At the hybrid DFT (HSE06) level, Ti5Te6Se2 in C2/m, #12 (remark: doubtful: the run may have ended in a false, metastable or unconverged electronic or spin state) shows a largest atomic spin magnetic moment of 0.509 μB.

According to DFT (r2SCAN), Ca2CoWO6 in P21/c (spins ferromagnetic) has a largest atomic spin magnetic moment of 2.686 μB.

According to AM05, layered perovskite Rb2NiF4 (120° spiral spin structure) has a largest atomic spin magnetic moment of 1.653 μB and a total energy relative to the ferromagnetically initialised calculation of 0.224 meV per Ni atom.

At the DFT (r2SCAN) level, TbOF in Cmme, #67 (fixed ErOF cell) shows a largest atomic spin magnetic moment of 5.827 μB.

According to hybrid DFT (HSE06), CoRhBr6 in R-3 has a largest atomic spin magnetic moment of 2.618 μB.

According to DFT (PBEsol), Nd2CoO4 in I4/mmm, #139 has a largest atomic spin magnetic moment of 2.728 μB.

According to hybrid DFT (HSE06), BaFeSbO6 in P312, #149 (FM ordering) has a largest atomic spin magnetic moment of 2.860 μB.

At the hybrid DFT (HSE06) level, VMo2TaSe8 in P3m1 (-0.75% uniaxial strain along [11-20]) shows a largest atomic spin magnetic moment of 1.295 μB.

According to PBEsol+U, Ca2NiO4 in Fd-3m (on the lattice of Sr2NiO4) has a largest atomic spin magnetic moment of 2.033 μB.

At the HSE12s level, SrFeSb2O6 in R3 shows a largest atomic spin magnetic moment of 3.701 μB.

At the DFT-LDA level, rubidium tetrafluoromanganate(II) (Rb2MnF4) in Fmmm, #69 shows a largest atomic spin magnetic moment of 4.081 μB.

At the PBEsol+U level, Sr2UNiO6 in Fm-3m, #225 shows a largest atomic spin magnetic moment of 1.630 μB.

At the mTASK level, ZrVI6 in P-31m, #162 shows a largest atomic spin magnetic moment of 2.722 μB.

At the hybrid DFT (HSE06) level, MnTiCl6 in R-3, #148 ([11-20]–[0001] shear strain: +3.38%) shows a largest atomic spin magnetic moment of 4.573 μB, a strain energy of 1.903 meV/atom and a shear stress τ of 0.758 GPa.

At the hybrid DFT (HSE06) level, EuCl3 in P63/m shows a largest atomic spin magnetic moment of 5.956 μB.

According to SOGGA, InGaCrAlO6 in R3, #146 (collinear up-up-down state) has a largest atomic spin magnetic moment of 2.768 μB and an E − E(FM start) of -2.522 meV per Cr atom.

At the PBEsol+U level, NiB2O4 in C2/c (spins parallel) shows a largest atomic spin magnetic moment of 1.758 μB.

According to LDA+U, KMnVF6 in P312, #149 has a largest atomic spin magnetic moment of 4.545 μB.

According to DFT (PBE), Fe2Rh3Au2P in Pbam, #55 has a largest atomic spin magnetic moment of 2.780 μB.

According to DFT (r2SCAN), NdPd2Pb2 in I4/mmm, #139 (remark: not the ground state) has a largest atomic spin magnetic moment of 3.559 μB.

As measured, MnSO4 (Cmcm) has an ordered moment of 4.8 μB (for Mn, at 4.2 K, by neutron diffraction, on a polycrystal). At the mBJ level, α-manganese sulfate ([010]–[100] shear strain: +3%) shows a largest atomic spin magnetic moment of 4.628 μB.

At the hybrid DFT (HSE06) level, NiRuF6 in P312, #149 (-2% strain applied along the [1-100] axis) shows a largest atomic spin magnetic moment of 1.802 μB.

According to r²SCAN+SOC, KPrS2 in R-3m, #166 has a largest atomic spin magnetic moment of 1.853 μB and a maximum absolute m_orb over all atomic sites of 0.343 μB.

According to DFT (PBEsol), RbCrSe2 in R-3m, #166 (90° spiral spin structure) has a largest atomic spin magnetic moment of 2.874 μB and an E − E(FM start) of 60.65 meV per Cr atom.